compound & space group & system & experiment & method & remark & result \\
\hline
(010)-oriented NbPt$_2$ surface & Immm, #71 & thickness t = 8.0 Å & - & PBEsol & - & electronic density of states near the Fermi level (within about 0.2 eV) 0.766 states/eV per atom \\
HfZrSn$_2$O$_8$ & P222, #16 & - & - & PBE & - & ω$_{max}$(Γ) of the simulation cell 698.2 cm-1 \\
HfMoAs4 & Cm & - & - & PET-MAD-S 1.6 (machine-learned potential) & - & Hill shear modulus 65.07 GPa; E$_{Hill}$ 162.1 GPa; Poisson's ratio (Hill) 0.245; v$_L$ (polycrystal) 4.747 km/s; transverse wave speed c$_T$ in a polycrystalline solid 2.757 km/s; Debye temperature from elastic constants 344.0 K \\
Bi2Ti4O11 & C2/m & Pb substituting for Bi, 1 in 4 & - & PBE & - & substitutional energy 1.31 eV \\
TaNb3O8 & Cmmm & - & - & RPBE & doubtful: it includes the strain energy of another functional's geometry & ΔH$_f$ -2.40 eV atom⁻¹ \\
CoPt$_2$Ni & Pmmm, #47 & - & - & PET-OMat-S (machine-learned potential) & - & volume per atom 13.4 Å³ per atom \\
ZrVSe$_2$Te$_2$ & Pm, #6 & ultrathin sheet, 2-layer stack & - & LDA & - & computed band-gap energy 0.00 eV \\
BiSbTeSe$_2$ & - & ultrathin sheet & - & PBEsol & - & ⟨d$_{NN}$⟩ 2.868 Å; thickness between the outermost atoms 7.400 Å; a-axis length 4.133 Å; lattice constant b 7.146 Å; average distance d$_{avg}$ from Te to the 3 nearest atoms 3.034 Å; average distance d$_{avg}$ from Se to the 3 nearest atoms 2.879 Å \\
(010)-oriented disilicon dinitride oxide surface & Cmc2$_1$, #36 & thickness t = 11.0 Å & - & MACE-MPA-0 (machine-learned potential) & - & surface energy σ 1.96 J/m² \\
Mg$_3$ZnS$_4$ & Pm$\bar{3}$m, #221 & neutral missing Zn atom, 32 atoms per supercell & - & PBEsol & doubtful & net spin magnetic moment per cell 0.414 μ_B; maximum local spin moment 0.021 μ_B \\
(11$\bar{2}$0)-oriented hexagonal delafossite copper scandium oxide surface & - & thickness t = 8.1 Å & - & PBE & - & IP 4.26 eV \\
palladium silicide & Pnma, #62 & Au on the Pd site (4-fold site), 1 in every 16 substituted & - & PBEsol & - & electronic density of states near the Fermi level (within about 0.4 eV) 0.172 states/eV per atom \\
NbW$_3$Se$_8$ & Pmm2, #25 & neutral missing W atom (site 3 of 3), 24-atom supercell, referenced to the pure elements & - & r²SCAN+rVV10 & - & energy of formation 3.67 eV \\
(11$\bar{2}$0)-oriented cadmium germanium nitride surface & P3m1, #156 & thickness t = 8.2 Å & - & PBEsol & doubtful: the gap is so narrow that the bands may be crossed or inverted & computed band-gap energy 0.10 eV \\
Ge$_4$N$_4$OS & Cm, #8 & neutral missing N atom (site 2 of 2), 30 atoms per supercell & - & LDA & - & avg. 1NN radial relaxation around the defect (+ outward, − inward) -0.110 Å; maximum displacement of a host atom from its unrelaxed position 0.314 Å \\
(11$\bar{2}$0)-oriented Al$_4$P$_3$As surface & R3m, #160 & thickness t = 5.9 Å & - & PBE+D3(BJ) & doubtful: it includes the strain energy of another functional's geometry & surface energy σ 1.13 J/m² \\
(11$\bar{2}$0)-oriented MgHgZnTe$_3$ surface & P3m1, #156 & thickness t = 11.2 Å & - & HSE06 & - & computed band-gap energy 2.02 eV \\
CdZnSSe & R3m, #160 & Br on the S site, with 25% bromine & Cd0.5Zn0.5S0.5Se0.5 (wurtzite, P63mc): band gap 2.45 eV (film, 300 K, optical transmission) & PBEsol+U & - & computed width of the largest electronic gap close to E$_F$ 1.028 eV; computed energy gap between occupied and unoccupied states 0.000 eV \\
(110)-oriented Ti$_2$AgZn surface & P4/mmm, #123 & thickness t = 4.0 Å & - & PBEsol & - & electronic density of states near the Fermi level (within about 0.2 eV) 1.261 states/eV per atom; spin polarisation of the electronic states near the Fermi level -3.38 %; maximum local spin moment 0.820 μ_B \\
zirconium tetrabromide & P2/c, #13 & - & ZrBr4 (Pa-3): formation enthalpy -760.7 kJ/mol (single crystal, 298.15 K, solution calorimetry) & SCAN & doubtful: it includes the strain energy of another functional's geometry & ΔH$_f$ -1.74 eV atom⁻¹ \\
Ni$_3$Cd$_3$S$_4$ & Pm, #6 & P on the S site (next to 1 Ni), with 25% phosphorus & - & SCAN & - & electronic density of states near the Fermi level (within about 0.4 eV) 0.448 states/eV per atom \\
ZrTiSi$_2$ & Pmc2$_1$, #26 & - & - & PBE & - & electronic density of states near the Fermi level (within about 0.4 eV) 0.387 states/eV per atom \\
ZnIn2S4 & - & sheet & - & PBEsol & - & a-axis length 3.858 Å; thickness between the outermost atoms 9.405 Å \\
HfTiRuCu & P4mm, #99 & - & - & PBEsol & - & a-axis length 3.107 Å; c lattice constant 6.311 Å; ρ$_{calc}$ 10.66 g/cm^3; ⟨d$_{NN}$⟩ 2.663 Å; minimum nearest-neighbour distance 2.625 Å \\